Computed values

With r²SCAN, we obtain for Ga₃As₂Sb [I-4m2, #119] (remark: doubtful: it includes the strain energy of another functional's geometry) an energy of formation of -0.36 eV per atom.
With PBEsol, we obtain for IrCoSi₄ [R-3m, #166] (external pressure of 16 GPa) a lattice constant a of 3.750 Å, a lattice constant c of 38.15 Å, a density of 7.796 g/cm³, a mean distance to the nearest neighbour of 2.278 Å and a mean distance from the Ir site to its 8 nearest neighbours of 2.397 Å.
In experiments on ZnS (F-43m), the highest zone-centre phonon is 276.9 cm⁻¹ (inelastic neutron scattering at room temperature). With PBE, we obtain for cubic ZnS (remark: without LO-TO splitting) a top optical phonon of 260 cm⁻¹.
Calculations on Mg₅Co₉P₇ [P-6, #174] (under uniaxial strain of +2% in the [0001] direction) with PBEsol yield a lattice constant a of 9.037 Å, a lattice constant c of 3.642 Å, a density of 5.600 g/cm³, a mean distance to the nearest neighbour of 2.274 Å, a shortest distance from Mg to its first shell of neighbours of 2.465 Å and a longest distance from Mg to its first shell of neighbours of 3.113 Å.
Calculations on LiTlSnSb₂ [P-4m2, #115] with PET-OMat-S (machine-learned potential) yield a volume of 36.4 Å³ per atom.
With rigid-ion Morse (force field), we obtain for Mg2ZrO4 [Imma] a volume of 12.0 Å³ per atom.
With PBE, we obtain for sinoite (Si₂N₂O) (under uniaxial strain of +2% in the [010] direction) (remark: without LO-TO splitting) a top optical phonon of 1045 cm⁻¹.
Calculations on RuCuAl [F-43m, #216] (biaxially strained by +3% in the (111) plane) with vdW-DF2 yield an energy relative to the unstrained cell of 6.510 meV/atom and a mean in-plane stress, positive in tension of 2.171 GPa.